formula & space group & system & experiment & theory & remark & result \\
\hline
rhombohedral C$_6$Ge$_3$Si & R3m, #160 & - & - & vdW-DF & doubtful: it includes the strain energy of another functional's geometry & heat of formation 0.86 eV atom⁻¹ \\
rhombohedral Al$_3$InNSb$_3$ & R3m, #160 & - & - & OFR2 & - & electronic density of states near the Fermi level (within about 0.2 eV) 0.114 states/eV per atom \\
monoclinic Mn$_2$RhSe$_4$ (manganese rhodium selenide) & C2/m, #12 & moments aligned in the same direction & - & r²SCAN+SOC & - & highest spin magnetic moment among all atomic sites 3.556 Bohr magnetons; magnitude of the largest atomic orbital magnetic moment 0.026 Bohr magnetons \\
rhombohedral FH$_6$NSi & R3m, #160 & at a pressure of 0.5 GPa & - & B3PW91 & - & strong-absorption onset (α = 10 μm⁻¹) 8.562 eV; power reflection coefficient at 589 nm 4.197 %; 589 nm refractive index 1.515; k (589 nm) 0.000; 193 nm refractive index 1.670; k (193 nm) 0.000 \\
orthorhombic AgClH$_2$O & Pmma, #51 & under biaxial strain of -2% in the (001) plane & - & DFT (PBEsol) & doubtful & harmonic mean of the directional hole effective masses 1.021 m_0 \\
monoclinic Y$_2$GaAlN$_4$ (yttrium gallium aluminum nitride) & C2/m, #12 & uniaxially strained by -0.5% along [010] & - & hybrid DFT (HSE06) & - & first-shell N bond distance (max.) 2.361 Å; avg. transverse strain ε$_T$ 0.193 % \\
Sc5Sb4Te & I4/m & - & - & hybrid DFT (HSE06) & - & electronic density of states near the Fermi level (within about 0.2 eV) 0.212 states/eV per atom \\
MgIn2 & I4/mmm & +4.5% uniaxial strain along [110], other dimensions held & - & vdW-DF-cx & - & electronic density of states near the Fermi level (within about 0.2 eV) 0.453 states/eV per atom; average band velocity magnitude at E$_F$ 11.03 10⁵ m/s; strain energy 7.750 meV/atom; tension-positive uniaxial stress 1.978 GPa \\
rhombohedral MgNdOP & R-3m, #166 & - & - & DFT (PBEsol) & - & highest spin magnetic moment among all atomic sites 2.846 Bohr magnetons \\
orthorhombic thallium lead triiodide (TlPbI$_3$) & Cmcm, #63 & - & - & DFT (r2SCAN) & doubtful & harmonic mean of the directional hole effective masses 0.758 m_0 \\
rhombohedral intermetallic NiAu & R-3m, #166 & - & - & DFT (PBEsol) & - & electronic density of states near the Fermi level (within about 0.2 eV) 1.310 states/eV per atom; average band velocity magnitude at E$_F$ 2.887 10⁵ m/s; spin polarization near E$_F$ -67.77 %; highest spin magnetic moment among all atomic sites 0.473 Bohr magnetons \\
tetragonal CdHfF$_6$ (cadmium hafnium fluoride) & P4/mmm, #123 & - & - & DFT (r2SCAN) & - & heat of formation -3.25 eV atom⁻¹ \\
monoclinic Cl$_4$MoOTl & C2, #5 & uniaxially strained by +2% along [001] & - & rev-vdW-DF2 & - & highest spin magnetic moment among all atomic sites 0.772 Bohr magnetons; strain energy 0.732 meV/atom; tension-positive uniaxial stress 0.578 GPa \\
orthorhombic intermetallic NbCo$_6$Cu$_5$ & Cmmm, #65 & constrained to the NbCo$_6$Al$_5$ lattice & - & DFT (r2SCAN) & - & magnetic moment 0.79 μB/atom \\
monoclinic Nb$_2$PdTe$_4$ (niobium palladium telluride) & C2/m, #12 & - & - & PET-MAD-S 1.6 (machine-learned potential) & - & bulk modulus B 73 GPa \\
monoclinic intermetallic AuGa & P2$_1$/m, #11 & - & - & optPBE-vdW & doubtful: it relaxed to a cell whose proportions differ from the given one's by over 8% & heat of formation -0.21 eV atom⁻¹ \\
orthorhombic BeCd$_3$S$_3$Te & Amm2, #38 & - & - & DFT (r2SCAN) & - & heat of formation -0.75 eV atom⁻¹ \\
rhombohedral nickel monoaluminide (NiAl) & R-3m, #166 & - & NiAl (Pm-3m): Poisson's ratio 0.318 (ultrasonic pulse-echo) & EAM (force field) & - & elastic stiffness c44 57.98 GPa; Poisson's ratio (Voigt–Reuss–Hill average) 0.322; v$_L$ (polycrystal) 6.313 km s⁻¹; shear sound speed (polycrystalline) 3.238 km s⁻¹; θ$_D$^el 468.6 K \\
monoclinic Ge$_5$N$_8$Si & Pm, #6 & under +5.4% shear between [001] and [010] & - & DFT (PBEsol) & - & calculated minimum vertical band gap 2.353 eV \\
monoclinic intermetallic Pd$_8$Sn$_3$ & C2/m, #12 & uniaxially strained by +4.5% along [100] & - & r²SCAN+D3(BJ)-ATM & - & cell volume per atom 16.2 Å³/atom \\
trigonal ReWTe$_4$ (rhenium tungsten telluride) & P-3m1, #164 & - & - & hybrid DFT (HSE06) & - & calculated band-gap energy 0.00 eV \\
orthorhombic intermetallic Cu$_2$Ga$_3$Sn & Cmmm, #65 & - & - & DFT (r2SCAN) & - & mean nearest-neighbor separation 2.679 Å; lattice parameter along the a axis 4.111 Å; b-axis lattice constant 12.15 Å; lattice parameter c 4.004 Å; mean distance between the gallium site and the 12 closest atoms 2.872 Å \\
cubic intermetallic TaCu & Pm-3m, #221 & - & - & OFR2 & - & cell volume per atom 14.7 Å³/atom \\
rhombohedral NaLaCu$_2$I$_6$ (sodium lanthanum copper iodide) & R-3, #148 & - & - & LDA+U & - & harmonic mean of the directional hole effective masses 0.740 m_0 \\